Computed values

- C13H16Ru in P-1, at 4 GPa: DD-RSH-CAM calculated smallest valence-to-conduction band gap at the same k-point 5.401 eV
- Ta<sub>2</sub>O<sub>5</sub> (tantalum pentoxide) in C2/m, +1.6% [001] uniaxial strain: HSE06 calculated smallest valence-to-conduction band gap at the same k-point 4.909 eV, hole conductivity effective mass (directional harmonic mean) 1.259 mₑ, energy relative to the unstrained structure -0.018 meV per atom, uniaxial stress (tension positive) 0.172 GPa [experiment: unstrained Ta2O5 (Amm2): band gap 4.0 eV (powder, diffuse reflectance)]
- Cl<sub>7</sub>IMo<sub>2</sub>O<sub>2</sub> in P1, +1.5% (100) biaxial strain, out-of-plane dimension fixed: TPSSh calculated smallest valence-to-conduction band gap at the same k-point 1.223 eV
- As<sub>2</sub>SeTe<sub>2</sub> in R-3m: r²SCAN+rVV10 calculated smallest valence-to-conduction band gap at the same k-point 0.651 eV
- AuCl<sub>6</sub>CuK<sub>2</sub> in I4/mmm, +1.5% (001) biaxial strain, out-of-plane dimension fixed: r²SCAN calculated smallest valence-to-conduction band gap at the same k-point 0.367 eV
- wurtz-stannite Cu<sub>2</sub>MgSe<sub>4</sub>Si, +3% (010) biaxial strain: LMBJ calculated smallest valence-to-conduction band gap at the same k-point 1.474 eV
- Ba<sub>2</sub>BiLi<sub>2</sub>Sb in P-6m2: HSEsol calculated smallest valence-to-conduction band gap at the same k-point 1.259 eV
- Al<sub>4</sub>CaN<sub>8</sub>SrZn<sub>4</sub> in P1: HSE06 calculated smallest valence-to-conduction band gap at the same k-point 3.238 eV
- BaYAlO4 in I4mm: HSE06 calculated smallest valence-to-conduction band gap at the same k-point 4.826 eV
- Ga<sub>5</sub>InSe<sub>3</sub>Te<sub>3</sub> in Cm, +1% (001) biaxial strain: rev-vdW-DF2 calculated smallest valence-to-conduction band gap at the same k-point 0.720 eV
- La2AlInO6 in R-3: HSE06 calculated smallest valence-to-conduction band gap at the same k-point 6.054 eV
- TlCu3Se2 in C2/m: N12 (remark: doubtful: the gap is so narrow that the bands may be crossed or inverted) calculated smallest valence-to-conduction band gap at the same k-point 0.292 eV
- H<sub>8</sub>N<sub>2</sub>Pb<sub>4</sub>S<sub>2</sub> in C2/c: HSE06 calculated smallest valence-to-conduction band gap at the same k-point 2.612 eV
- Ga<sub>3</sub>InP<sub>2</sub>Sb<sub>2</sub> in Cmm2, +1.5% [100] uniaxial strain: B3PW91 calculated smallest valence-to-conduction band gap at the same k-point 0.853 eV
- LiN<sub>3</sub> (lithium azide) in R-3m, shear strain of +2.25% between the [0001] and [1-100] directions: HSEsol calculated smallest valence-to-conduction band gap at the same k-point 5.345 eV
- Ba2Sc2O5 in P4/mmm: revPBE0 calculated smallest valence-to-conduction band gap at the same k-point 3.805 eV